{"compound": "K4HClBr2", "space_group": "P2/m, No. 10", "system": "biaxial ε_∥ = +1.5%, (001) plane", "method": "DFT-PBEsol", "theoretical min. direct gap [eV]": 3.911}
{"compound": "Al6GaP7", "space_group": "R3m, No. 160", "method": "PBEsol+D3(BJ)", "theoretical min. direct gap [eV]": 2.225}
{"compound": "Al2InPAs2", "space_group": "Imm2, No. 44", "system": "pressurized to 4 GPa", "method": "hybrid DFT (HSE06)", "theoretical min. direct gap [eV]": 2.506}
{"compound": "RbCsGeBr4", "space_group": "I4mm, No. 107", "system": "(110) biaxial strain, ε_∥ = +2%, ε_⊥ = 0", "method": "HSEsol", "theoretical min. direct gap [eV]": 1.771}
{"compound": "hexagonal diamond silicon", "space_group": "P6_3/mmc, No. 194", "system": "+1% [0001] uniaxial strain, lateral dimensions fixed", "lab value": "unstrained Si (crystalline silicon, Fd-3m): smallest direct gap 3.35 eV (E0' transition)", "method": "DFT-PBEsol", "theoretical min. direct gap [eV]": 1.034}
{"compound": "GaAsS3Se", "space_group": "P1", "method": "DD-RSH-CAM", "theoretical min. direct gap [eV]": 3.259}
{"compound": "InBa2O3Cl", "space_group": "P4/nmm, No. 129", "method": "DFT-PBEsol", "theoretical min. direct gap [eV]": 2.659}
{"compound": "ZnPbTe2", "space_group": "P-4m2, No. 115", "system": "fixed HgZnTe2 cell", "method": "HISS", "theoretical min. direct gap [eV]": 1.148}
{"compound": "weberite-type La3TaO7", "space_group": "Cmcm", "system": "-3% uniaxial strain along [010]", "lab value": "unstrained La3TaO7 (orthorhombic weberite, Cmcm): band gap 4.6 eV", "method": "r2SCAN0+SOC", "theoretical min. direct gap [eV]": 5.979}
{"compound": "SnSi5C6", "space_group": "Pmm2", "method": "HISS", "theoretical min. direct gap [eV]": 2.243, "reciprocal of the direction-averaged inverse hole effective mass [m₀]": 0.549, "Voigt–Reuss–Hill shear modulus [GPa]": 188.6, "Hill Young's modulus E_H [GPa]": 443.3, "VRH Poisson's ratio": 0.175, "empirically estimated Vickers hardness [GPa]": 28.48}
{"compound": "RbHS", "space_group": "I4mm", "system": "on the lattice of CsHS", "method": "hybrid DFT (HSE06)", "theoretical min. direct gap [eV]": 3.695}
{"compound": "In2AlN3", "space_group": "P-3m1", "system": "at 3 GPa", "method": "hybrid DFT (HSE06)", "theoretical min. direct gap [eV]": 2.418}
{"compound": "LuS2", "space_group": "C2/m, No. 12", "method": "hybrid DFT (HSE06)", "theoretical min. direct gap [eV]": 3.135}
{"compound": "YSH", "space_group": "P-6m2, No. 187", "system": "biaxial ε_∥ = +0.8%, (11-20) plane", "method": "hybrid DFT (HSE06)", "theoretical min. direct gap [eV]": 3.056}
{"compound": "Al4InPAs4", "space_group": "R3m, No. 160", "system": "biaxial ε_∥ = +2%, (0001) plane", "method": "hybrid DFT (HSE06)", "theoretical min. direct gap [eV]": 1.793}
{"compound": "BiInTe2", "space_group": "R3m, No. 160", "method": "RS-DDH", "theoretical min. direct gap [eV]": 0.640}
{"compound": "Na2InGaTe4", "space_group": "I-4", "system": "at 8 GPa", "method": "hybrid DFT (HSE06)", "theoretical min. direct gap [eV]": 1.073}
{"compound": "In4YLa3S12", "space_group": "Pm, No. 6", "method": "DSH", "theoretical min. direct gap [eV]": 2.832}
{"compound": "BiCdSrF", "space_group": "P4/nmm, No. 129", "system": "+1% [110] uniaxial strain", "method": "hybrid DFT (HSE06)", "theoretical min. direct gap [eV]": 0.903, "strain energy [meV/atom]": 0.323, "σ (uniaxial, tension positive) [GPa]": 0.413}
{"compound": "VNbO5", "space_group": "Ama2, No. 40", "system": "biaxial ε_∥ = +3.6%, (001) plane", "method": "DD-PBE0", "theoretical min. direct gap [eV]": 4.488}
{"compound": "fluorite-type SrCl2", "space_group": "Fm-3m", "lab value": "band gap 7.5 eV (Cl K and L2)", "method": "GLLB-SC", "theoretical min. direct gap [eV]": 9.572}
{"compound": "Fr2AuCl5", "space_group": "P4/mmm", "method": "hybrid DFT (HSE06)", "remark": "doubtful: it relaxed to a cell whose proportions differ from the given one's by over 8%", "theoretical min. direct gap [eV]": 1.371, "Voigt–Reuss–Hill shear modulus [GPa]": 3.10, "Hill Young's modulus E_H [GPa]": 8.36, "stiffness matrix element C11 [GPa]": 21.64, "stiffness matrix element C12 [GPa]": 1.96, "stiffness matrix element C13 [GPa]": 3.26}
{"compound": "In3AlP3Sb", "space_group": "Pm, No. 6", "system": "-1.2% [100] uniaxial strain", "method": "hybrid DFT (HSE06)", "theoretical min. direct gap [eV]": 0.975, "strain energy [meV/atom]": 0.745, "σ (uniaxial, tension positive) [GPa]": -0.736}
{"compound": "AlInBeTeSe3", "space_group": "P1, No. 1", "system": "pressurized to 1.5 GPa", "method": "TASK", "theoretical min. direct gap [eV]": 2.435}
{"compound": "TlAgI2", "space_group": "I4/mcm, No. 140", "system": "pressurized to 4 GPa", "method": "DD-r2SCANH", "theoretical min. direct gap [eV]": 2.105}
{"compound": "La2Ti2O7 (lanthanum dititanate)", "space_group": "C2/m, No. 12", "lab value": "La2Ti2O7 (monoclinic perovskite, P21): band gap 3.8 eV", "method": "hybrid DFT (HSE06)", "theoretical min. direct gap [eV]": 5.884}
{"compound": "Al3Ga2P5", "space_group": "Imm2, No. 44", "method": "DD-r2SCANH", "theoretical min. direct gap [eV]": 2.472}
{"compound": "Ca2SSe", "space_group": "P4/mmm, No. 123", "system": "biaxial ε_∥ = -1.5%, (001) plane", "method": "DFT-PBEsol", "theoretical min. direct gap [eV]": 1.924}
{"compound": "AlAsGeSe", "space_group": "P3m1", "system": "on the lattice of AlAsSiSe", "method": "DD-RSH-CAM", "theoretical min. direct gap [eV]": 2.417}
{"compound": "HgNa2Cl2Br2", "space_group": "C2, No. 5", "method": "LAK", "theoretical min. direct gap [eV]": 2.690}
{"compound": "KRb2CsH4", "space_group": "P4/mmm, No. 123", "method": "revTPSS", "theoretical min. direct gap [eV]": 2.715}
{"compound": "SrPbO3", "space_group": "C2/m", "lab value": "SrPbO3 (Pnma): band gap 1.76 eV (optical)", "method": "DFT (r2SCAN)", "theoretical min. direct gap [eV]": 1.683}